First-principles data

1. vanadium silicide VSi₂ [#139]: r2SCAN volume 12.6 Å³/atom; vs measured: VSi2 (P6422): volume = 12.82 Å³/atom (diffraction)
2. NdAcON [#123]: r2SCAN (remark: 4f levels left out) calculated band gap 0.00 eV
3. calcium cadmium oxide CaCdO₂ [#166], (10-14)-oriented surface: r2SCAN ionization energy 4.64 eV
4. MgAu2HfO4 [P2/c], N on O's site: the study of a defect (r²SCAN, against HSE06's band edges) defect's formation energy in mid-gap, under the growth that favours it 3.81 eV
5. osmium zinc aluminum germanide Os₄ZnAl₆Ge [#3]: r2SCAN energy of formation -0.45 eV/atom
6. Mo3Te3I [R-3], (11-23) surface: r2SCAN work function 4.84 eV
7. IrPt [C2/m], (31-3) surface: PET-MAD, on structures that it relaxed and DFT didn't (remark: on (31−3), O next to Ir, H to Pt) barrier to splitting gaseous H2O by a learned potential, which relaxed the structures 0.20 eV, barrier to splitting adsorbed H2O by a learned potential, which relaxed the structures 0.72 eV, transition-state energy for splitting H2O by a learned potential, which relaxed the structures 0.20 eV, energy of H2O's fragments side by side by a learned potential, which relaxed the structures -0.13 eV
8. magnesium beryllium telluride MgBe₄Te₅ [#36]: a search for surface states (r²SCAN+rVV10) (remark: may differ on a face or cut of like energy) calculated semilocal surface band gap 2.49 eV
9. gadolinium scandium aluminum oxide Gd₁₆ScAl₁₅O₄₇ [#1]: r2SCAN bulk modulus 197 GPa
10. tungsten aluminum boride W₂AlB₂ [#137]: r2SCAN calculated band gap 0.00 eV
11. mercury beryllium telluride HgBeTe₂ [#122]: HSE06 calculated band gap 1.91 eV
12. NaHf3N4 [P63/mmc], (0001) surface: r2SCAN (remark: may be polar) surface energy 1.55 J/m2